Formula; Symmetry; System; observed; Method; Volume [Å³ per atom]
Sn2SSe; No. 166; R-3m atomic arrangement with 50% mixed pairs; -; PET-OMAD-S (machine-learned potential); 25
TaV2 Laves phase; No. 227; uniaxial [001] strain of -1.5%; unstrained TaV2 (Fd-3m): volume = 15.29 Å³/atom (diffraction); PBE; 15
Hf3Si3N8; P-6; -; -; PBEsol; 13
Ga3AlN4; R-3m; +0.75% biaxial strain in the (0001) plane; -; PBE; 10
CdCu2; No. 139; -; -; r²SCAN; 14
Ru4GeSi3; No. 146; -; -; SevenNet-l3i5 (machine-learned potential); 14
Mg2SnSiN4; No. 82; (100)-plane biaxial strain: +3%; -; MACE-MPA-0+D3(BJ) (machine-learned potential); 13
ZnWO4; P2/c; -; volume = 11.03 Å³/atom (diffraction); PET-OMat-S (machine-learned potential); 12